First-principles data

GePtZr (F-43m) by PBEsol -> volume per atom 19.2 Å³ per atom; vs experiment: GePtZr (Pnma): volume = 16.91 Å³/atom (295 K, diffraction)
Li3Te3Tl (Pm-3m), mercury replacing thallium (Hg(Tl)), 1 in 4 by PBEsol (remark: doubtful) -> substitution energy E_sub 0.09 eV
Ge2Sb2Se5 (P-3m1) by r2SCAN -> effective mass of electrons 0.15 m_e
MoGe2 (Pnma), (001) surface, 8.5 Å film by PBE -> work function Φ 4.02 eV
(100) HfNi2Si2 surface (I4/mmm), 5.6 Å film by RPBE -> D(E) averaged from about 0.2 eV below to about 0.2 eV above EF 0.777 states/eV per atom
CNTaZr (R3m), under +4.5% of biaxial strain in the (0001) plane by PBE -> a-axis lattice constant 3.353 Å, unit-cell parameter c 15.27 Å
AlAsS2Se2 (P-4), Ge substituting for As, 1 in 4 by PBE+D3(BJ) -> a-axis lattice constant 6.098 Å, unit-cell parameter c 8.223 Å, average of the 4 shortest interatomic distances from the doping site 2.321 Å, ΔV_atom/V_atom -2.022 %
(110) chalcopyrite In0.5Ga0.5P surface (I-42d), 4.0 Å film by PBEsol -> VBM depth below vacuum 5.51 eV